DFT-r2SCAN gives ordered AgCl0.75Br0.25 [I-42m, No. 121] (remark: without LO-TO splitting) a highest zone-center phonon of 195 cm-1.
DFT-r2SCAN gives Pb3S2Se4Sn3 [P-3m1, No. 164] (+0.75% axial strain in the [1-100] direction) (remark: without LO-TO splitting) a highest zone-center phonon of 227 cm-1.
DFT-PBEsol gives ordered Hg0.4Cd0.6S [R3m, No. 160] (remark: without LO-TO splitting) a highest zone-center phonon of 290 cm-1.
N12 predicts that NaRbK2OI2 [I4mm] (remark: without LO-TO splitting) has a highest zone-center phonon of 346 cm-1.
DFT-PBEsol predicts that Zn2Cd4SeTe5 [P3m1] (+1.5% biaxial strain in the (0001) plane) (remark: without LO-TO splitting) has a highest zone-center phonon of 213 cm-1.
DFT-PBEsol predicts that CFe2Ga2Y [P4/mmm, No. 123] (biaxial ε∥ = -1.5%, (001) plane) (remark: without LO-TO splitting) has a highest zone-center phonon of 614 cm-1.
DFT-r2SCAN predicts that PbS2Se2Si [C2, No. 5] (remark: without LO-TO splitting) has a highest zone-center phonon of 535 cm-1.
DFT-PBEsol gives Al4AuInY [P4/mmm, No. 123] (remark: without LO-TO splitting) a highest zone-center phonon of 318 cm-1.
HSE12s gives AgInSr [Imm2, No. 44] (remark: without LO-TO splitting) a highest zone-center phonon of 131 cm-1.
DFT-r2SCAN gives Ga2LaMgNi2 [P-3m1, No. 164] (remark: without LO-TO splitting) a highest zone-center phonon of 309 cm-1.
DFT-r2SCAN gives ordered Ba1.5Sr0.5GeS4 [Pm, No. 6] (remark: without LO-TO splitting) a highest zone-center phonon of 410 cm-1.
DFT-PBEsol predicts that LiMgO4V [Cmcm, No. 63] (pressure: 5 GPa) (remark: without LO-TO splitting) has a highest zone-center phonon of 923 cm-1.
rVV10 predicts that Te [P3_221, No. 154] (remark: without LO-TO splitting) has a highest zone-center phonon of 161 cm-1. Measurements on Te (crystalline tellurium, P3121) find a highest zone-centre phonon of 142 cm⁻¹ (Raman scattering).
DFT-PBEsol predicts that AlGeO3 [P-31m, No. 162] (remark: without LO-TO splitting) has a highest zone-center phonon of 791 cm-1.
r²SCAN+rVV10 predicts that Se2TaTe2W [P3m1, No. 156] (biaxial ε∥ = -1%, (0001) plane) (remark: without LO-TO splitting) has a highest zone-center phonon of 277 cm-1.
PET-OMat-S (machine-learned potential) gives BaBi2O6 [P-31m, No. 162] (remark: without LO-TO splitting) a highest zone-center phonon of 536 cm-1.
DFT-r2SCAN gives PbCdSn2Se4 [C2/m] (remark: without LO-TO splitting) a highest zone-center phonon of 153 cm-1.
MACE-MPA-0 (machine-learned potential) predicts that CMgNiRh2 [P4/mmm, No. 123] ((110) plane strained biaxially by -2.4%, remaining dimensions unchanged) (remark: without LO-TO splitting) has a highest zone-center phonon of 514 cm-1.
DFT-r2SCAN gives F4Fr2H2KSb [I4/mmm, No. 139] (remark: without LO-TO splitting) a highest zone-center phonon of 1183 cm-1.
DFT-r2SCAN predicts that Se3Sn2Sr [P-3m1, No. 164] (remark: without LO-TO splitting) has a highest zone-center phonon of 166 cm-1.
DFT-r2SCAN gives CsF6LiPd [P312, No. 149] (remark: without LO-TO splitting) a highest zone-center phonon of 606 cm-1.
DFT-PBEsol gives AgGaMg2S4 [I-42m, No. 121] (remark: without LO-TO splitting) a highest zone-center phonon of 352 cm-1.
DFT-r2SCAN predicts that B2Ba3O12Sn3 [P-62m, No. 189] (remark: without LO-TO splitting) has a highest zone-center phonon of 1325 cm-1.
DFT-r2SCAN gives MgPdScSn [F-43m, No. 216] (remark: without LO-TO splitting) a highest zone-center phonon of 234 cm-1.